First-principles data

AM05 predicts that N$_2$O$_6$Sr in Pa-3 has a cell parameter a of 7.853 angstrom. In the lab, it shows a = 7.83 Å (G2_1 type, cubic).
DFT (LDA) predicts that LaTe$_3$ in Cmcm has a longitudinal acoustic velocity (v$_L$) of 3.26 km s⁻¹, a transverse elastic wave velocity of 1.84 km s⁻¹ and a Debye characteristic temperature of 184 K. As measured, it has a Debye temperature of 180.4 K (single crystal, calorimetric, relaxation calorimetry).
revTPSS gives cubic F$_2$Sr a cell parameter a of 5.815 angstrom. Measurements on it find a = 5.8 Å.
r2SCAN0 gives LuMnO$_3$ in P6$_3$cm a cell volume per atom of 12 Å3/atom. Experiment gives it a volume of 11.98 Å³/atom (diffraction).
DFT-PBEsol gives InKSe$_2$ in C2/c a computed smallest direct gap of 1.52 eV. Measurements on InKSe2 (C2/c) find an optical gap of 2.71 eV (at an unstated temperature, from a Tauc plot of absorption, on a film).
DFT-r2SCAN gives B$_3$CsGeO$_7$ in Pna2$_1$ a cohesive energy E$_{coh}$ of 5.95 eV/atom.
r2SCAN+rVV10 gives rutile-type F$_2$Fe a formation enthalpy of -2.4 eV/atom. Experiment gives F2Fe (P42/mnm) a formation enthalpy of -711.3 kJ/mol (298 K).
BLYP predicts that phenakite (Be$_2$O$_4$Si) has a formation enthalpy of -2.9 eV/atom. As measured, it has a formation enthalpy of -2145 kJ/mol (trigonal).
PBE0 gives BiNbO4 in Pnna a cell parameter a of 5.707 angstrom, a b of 11.720 angstrom and a unit-cell edge length c of 5.013 angstrom. Experimentally, it has a = 5.683, b = 11.717, c = 4.985 Å (diffraction, on the paper's own axes).
RPBE gives A15 Cr$_3$Ga a formation enthalpy of 0.0 eV/atom. Measurements on Cr3Ga (Pm-3n) find a formation enthalpy of -47.2 kJ/mol, or -0.1223 eV/atom (powder, 298 K, direct synthesis calorimetry).
DFT-PBEsol gives titanite-type CaO$_5$Si$_2$ in C2/c a bulk modulus B$_0$ of 170 GPa. Measurements on it find a bulk modulus of 178.2 GPa (single crystal, single-crystal X-ray diffraction to 5.9 GPa).
HSE06+D3 predicts that cubic In$_2$O$_3$ has a cell volume per atom of 13 Å3/atom. As measured, In2O3 (Ia-3) has a volume of 12.94 Å³/atom (diffraction).
PET-OMAD, harmonic, on a structure that the potential relaxed and DFT didn't predicts that rock-salt AgF in Fm-3m (remark: without LO-TO splitting) has a highest-frequency Γ mode without LO–TO splitting of 201 cm⁻¹. Experimentally, it has a zone-centre TO phonon of 5.1 THz, or 170 cm⁻¹ (NaCl structure).
r2SCAN0 predicts that RuSe2 in Pa-3 has a computed bandgap energy of 2.4 eV. As measured, RuSe2 (Pa-3) has a band gap of 0.9 eV.
HSE06+D3 gives rock-salt SYb in Fm-3m a computed bandgap energy of 0.7 eV. Experiment gives SYb (Fm-3m) a band gap of 1.3 eV.
DFT (LDA) predicts that thortveitite-type Mn2P2O7 in C2/m has a site-resolved spin magnetic moment of Mn of 4.02 μB.